Calculated properties

Formula & Space group & System & Theory & Volume in LDA [Å³ per atom] & Formation energy in LDA [eV per atom] & experiment \\
\hline
CaC2 & I4/mmm & compare: mixture & LDA & 14.77 & 0.080 & formation enthalpy -14.1 kcal/mol (tetragonal); CaC2 (P-1): volume 16.32 Å³/atom (diffraction) \\
orthorhombic ScGe & Cmcm, #63 & compare: elements & LDA & 17.99 & -0.942 & - \\